First-principles data

Experimentally, Nb3CuO8 (P21/c) has a = 7.536 Å (powder X-ray diffraction, on the paper's own axes). B3LYP predicts that Nb3CuO8 (space group P21/c) has a unit-cell parameter a of 7.671 angstrom, a b of 5.092 angstrom, a c-axis lattice parameter of 15.635 angstrom and an angle β between lattice vectors a and c of 106.63 °.
HSE06+D3 gives ZnCs2Ge3S8 (space group P21/c) (remark: it relaxed far from the starting structure) a unit-cell parameter a of 7.214 angstrom, a b of 16.827 angstrom, a c-axis lattice parameter of 14.869 angstrom and an angle β between lattice vectors a and c of 125.56 °.
In experiments on BiSCl (Pnma), a = 7.75, b = 3.994, c = 9.976 Å (powder X-ray diffraction, on the paper's own axes). SCAN predicts that demicheleite-(Cl) (BiSCl) (space group Pnma) has a unit-cell parameter a of 7.843 angstrom, a b of 3.995 angstrom and a c-axis lattice parameter of 10.092 angstrom.
vdW-DF2 predicts that Cs3Nb2AsSe11 (space group Cc) has a unit-cell parameter a of 16.008 angstrom, a b of 14.315 angstrom, a c-axis lattice parameter of 10.603 angstrom and an angle β between lattice vectors a and c of 98.67 °.
When CdSb (Pbca) is measured, a = 6.471 Å (286 K, on the paper's own axes). B3LYP gives CdSb (cadmium monoantimonide) (space group Pbca) a unit-cell parameter a of 6.759 angstrom, a b of 8.433 angstrom and a c-axis lattice parameter of 8.821 angstrom.
Measurements on FeGe (P6/mmm) find a = 5.002, c = 4.055 Å (hexagonal B35 (CoSn type)). optB88-vdW gives kagome iron monogermanide a unit-cell parameter a of 4.961 angstrom and a c-axis lattice parameter of 4.047 angstrom.
revPBE+D3 predicts that Na2B8O13 (space group P21/c) has a unit-cell parameter a of 8.429 angstrom, a b of 17.914 angstrom, a c-axis lattice parameter of 6.554 angstrom and an angle β between lattice vectors a and c of 95.30 °.
Experiment gives KI (Fm-3m) a = 7.06 Å. BLYP predicts that NaCl-type potassium iodide has a unit-cell parameter a of 7.331 angstrom.
In experiments on Hf (P63/mmc), a = 3.197, c = 5.057 Å (alpha, close-packed hexagonal). rev-vdW-DF2 predicts that hcp Hf (space group P63/mmc) has a unit-cell parameter a of 3.173 angstrom and a c-axis lattice parameter of 5.020 angstrom.
When LuSi (Cmcm) is measured, a = 4.15, c = 3.75 Å (on the paper's own axes). SCAN predicts that LuSi (lutetium monosilicide) (space group Cmcm) has a unit-cell parameter a of 4.121 angstrom, a b of 10.187 angstrom and a c-axis lattice parameter of 3.725 angstrom.
As measured, SrFe2As2 (I4/mmm) has a = 3.929, c = 12.317 Å. vdW-DF2 gives SrFe2As2 (strontium iron arsenide) (space group I4/mmm) a unit-cell parameter a of 4.055 angstrom and a c-axis lattice parameter of 12.746 angstrom.
Experiment gives UB4 (P4/mbm) a = 7.075, c = 3.979 Å (UB4 type, X-ray diffraction). rev-vdW-DF2 predicts that UB4 (uranium tetraboride) (space group P4/mbm) has a unit-cell parameter a of 7.010 angstrom and a c-axis lattice parameter of 3.941 angstrom.
Experiment gives AlIr (Pm-3m) a = 2.983 Å (CsCl type). r2SCAN+D4 gives CsCl-type AlIr a unit-cell parameter a of 2.984 angstrom.
As measured, BaO (Fm-3m) has a = 5.523 Å (face-centred cubic). r2SCAN+rVV10 predicts that rock salt barium monoxide (space group Fm-3m) has a unit-cell parameter a of 5.518 angstrom.
Experimentally, SbSBr (Pnma) has a = 8.2, b = 3.95, c = 9.7 Å (diffraction, on the paper's own axes). r2SCAN+D4 predicts that SbSBr (antimony sulfide bromide) (space group Pnma) has a unit-cell parameter a of 8.392 angstrom, a b of 3.953 angstrom and a c-axis lattice parameter of 9.833 angstrom.
In experiments on Cd2SiO4 (Fddd), a = 6.011 Å (single crystal, single-crystal X-ray diffraction, on the paper's own axes). r2SCAN0 gives thenardite-type cadmium orthosilicate a unit-cell parameter a of 5.989 angstrom, a b of 9.766 angstrom and a c-axis lattice parameter of 11.786 angstrom.
In experiments on Ga3Nb5 (I4/mcm), a = 10.301, c = 5.06 Å (diffraction). B3LYP gives Ga3Nb5 (space group I4/mcm) a unit-cell parameter a of 10.414 angstrom and a c-axis lattice parameter of 5.094 angstrom.
Measurements on SnAg2BaS4 (I222) find a = 6.885, b = 7.122, c = 8.136 Å (single crystal, single-crystal X-ray diffraction, on the paper's own axes). hybrid DFT (HSE06) predicts that SnAg2BaS4 (space group I222) has a unit-cell parameter a of 6.852 angstrom, a b of 7.318 angstrom and a c-axis lattice parameter of 8.218 angstrom.
Measurements on GeS2 (P21/c) find a = 6.695, b = 16.037, c = 11.423 Å (monoclinic layered, single crystal, 300 K, single-crystal X-ray diffraction, on the paper's own axes). DFT-PBE predicts that beta-germanium(IV) sulfide (space group P21/c) (remark: it relaxed far from the starting structure) has a unit-cell parameter a of 6.883 angstrom, a b of 16.605 angstrom, a c-axis lattice parameter of 13.477 angstrom and an angle β between lattice vectors a and c of 92.44 °.
Measurements on CoSe2 (Pa-3) find a = 5.86 Å (cP12). OFR2 predicts that cubic CoSe2 (space group Pa-3) has a unit-cell parameter a of 5.803 angstrom.
Experiment gives Ni3Ta (P21/m) a = 4.532, b = 5.125, c = 8.632 Å (quoted cell, on the paper's own axes). OFR2 gives monoclinic Ni3Ta a unit-cell parameter a of 4.485 angstrom, a b of 5.062 angstrom, a c-axis lattice parameter of 8.536 angstrom and an angle β between lattice vectors a and c of 100.82 °.
Experimentally, Si3N4 (Fd-3m) has a = 7.8 Å (γ, powder, X-ray diffraction). vdW-DF3-opt2 gives γ-Si3N4 (space group Fd-3m) a unit-cell parameter a of 7.767 angstrom.
In experiments on Mo3Ni2O8 (P63mc), a = 5.757, c = 9.88 Å (300 K, powder diffraction). DFT (LDA) predicts that Mo3Ni2O8 (space group P63mc) has a unit-cell parameter a of 5.681 angstrom and a c-axis lattice parameter of 9.496 angstrom.
Measurements on Pb2RbBr5 (I4/mcm) find a = 8.445, c = 14.593 Å (tetragonal (NH4)Pb2Br5 type, 300 K, synchrotron X-ray powder diffraction). LAK gives Pb2RbBr5 (space group I4/mcm) a unit-cell parameter a of 8.655 angstrom and a c-axis lattice parameter of 14.578 angstrom.